First-principles data

crystal	symmetry	case	method	result	measured
ScPtGa	Pnma	-	Meep, on r2SCAN	WGP extinction ratio at 365 nm 29.6 dB; transmission of the wire grid at 365 nm 65 %	-
Ba8Pt3P	R-3m	-	r2SCAN	net magnetization 0.0 μB/atom	-
BaMg2(AsO4)2	R-3	-	r2SCAN	net magnetization 0.0 μB/atom	-
(010) BaAu2GeSe4 surface	I222	-	r2SCAN+rVV10	E_surf 0.4 J/m2	-
Ba3Bi5	Fdd2	-	r2SCAN+rVV10	atomic volume 39 A^3/atom	-
NiPtSi2	P21/m	-	Eliashberg theory (on r2SCAN's linear response, with PBEsol's spin-orbit correction)	electronic heat capacity coefficient calculated with r2SCAN, after any correction for spin-orbit interaction 5.43 mJ/(mol K²); anisotropic Eliashberg T_c (r2SCAN, with any spin-orbit correction) 0.6 K; EPC constant λ 0.43; isotropic Migdal–Eliashberg critical temperature 0.6 K; London magnetic penetration depth of the defect-free crystal (r2SCAN plus any SOC correction) 51 nm; superconducting coherence length in the clean limit 908 nm	-
Rb2GeP2	Ibam	-	r2SCAN+rVV10	B_0 25 GPa	-
ZnAl2S4	Fd-3m	-	r2SCAN	r2SCAN phonon thermal conductivity in the a direction at 300 K from Boltzmann transport theory 11.78 W/m-K; BTE-calculated b-direction phonon thermal conductivity κ_ph at 300 K in r2SCAN 11.78 W/m-K; lattice thermal conductivity along the c axis at 300 K (BTE, r2SCAN) 11.78 W/m-K; phonon mean free path at which the normalized cumulative κ_L reaches 0.5 (BTE with r2SCAN, T = 300 K) 121.6 nm; average lattice thermal conductivity κ_L at 300 K without isotope scattering (Boltzmann transport equation, r2SCAN) 11.96 W/m-K; four-phonon contribution to the total scattering rate of heat-carrying phonons at 300 K (BTE, r2SCAN) 4.2 %	-
C40 niobium disilicide	-	-	r2SCAN	ΔE_f -0.5 eV/atom	formation enthalpy = -0.557 eV per atom (give or take 0.017, at 298 K)
defect chalcopyrite zinc gallium telluride	-	-	HSEsol	atomic volume 30 A^3/atom	-
La7Ni3	P63mc	-	Meep, on r2SCAN	WGP extinction ratio at 365 nm 25.5 dB; transmission of the wire grid at 365 nm 67 %	-
Ba3B2S6	C2/c	-	r2SCAN	r2SCAN phonon thermal conductivity in the a direction at 300 K from Boltzmann transport theory 1.55 W/m-K; BTE-calculated b-direction phonon thermal conductivity κ_ph at 300 K in r2SCAN 1.39 W/m-K; lattice thermal conductivity along the c axis at 300 K (BTE, r2SCAN) 1.26 W/m-K; phonon mean free path at which the normalized cumulative κ_L reaches 0.5 (BTE with r2SCAN, T = 300 K) 23.0 nm; average lattice thermal conductivity κ_L at 300 K without isotope scattering (Boltzmann transport equation, r2SCAN) 1.42 W/m-K; four-phonon contribution to the total scattering rate of heat-carrying phonons at 300 K (BTE, r2SCAN) 7.8 %	-
indium(III) selenide (In2Se3)	Cc	-	r2SCAN+rVV10	net magnetization 0.0 μB/atom	-
Sc2Fe3Si	P63/mmc	double counting: fixed, bands: r2scan, kelvin: 600, wavelength: 5000	r2SCAN+DMFT at 600 K with a fixed double counting, paramagnetic, from the conductivity under 0.5 eV	ħω_p (DMFT, σ(ω) integrated from 0 to 0.5 eV) 3.90 eV	-
spinel zinc indate	-	temperature: 300	HSE06	largest eigenvalue of the κ_l tensor at 300 K (HSE06 + BTE) 17.09 W/m-K; isotopically pure mean κ_L at 300 K (HSE06, BTE) 17.26 W/m-K; τ_4ph⁻¹/τ_tot⁻¹ for heat-carrying phonons at T = 300 K (HSE06, Boltzmann equation) 5.0 %; thermal-conductivity-weighted median phonon mean free path at 300 K from HSE06 BTE calculations 111.6 nm; 300 K lattice thermal conductivity (LTC) along a from the Peierls–Boltzmann equation using HSE06 17.09 W/m-K; b-axis lattice thermal conductivity at 300 K (HSE06, phonon BTE) 17.09 W/m-K	-
(113) TiFePd6 surface	P4/mmm	-	r2SCAN+rVV10	E_surf 2.2 J/m2	-
LiSrSbS3	P21/c	-	HSE06	calculated bandgap energy 2.5 eV	-
Ba4Hf3TiO12	P4/mmm	-	HSE06	atomic volume 14 A^3/atom	-
SnSi2O6	C2/c	-	DD-r2SCANH with spin-orbit coupling	calculated bandgap energy 7.4 eV	-
BaRhCu2	R3m	-	r2SCAN	modulus of rigidity 24 GPa; Young's modulus E 65 GPa	-
bixbyite In2O3	Ia-3	-	G0W0 from r2SCAN, with spin-orbit coupling where it matters, averaged at 300 K, over all directions	average electron effective mass (G0W0) 0.207 m_0	-
CuAu-I Ga0.5Al0.5As	-	-	r2SCANh	ΔE_f -0.6 eV/atom	-
Mn13Fe2	P-1	-	r2SCAN+DMFT at 600 K with a fixed double counting, paramagnetic, with an assumed rate for phonons	ρ_DMFT(600 K) 114 uOhm cm; S(600 K) from paramagnetic DMFT -4 μV K⁻¹	-
SiAsN3	P21	-	r2SCAN	ΔE_f -0.2 eV/atom	-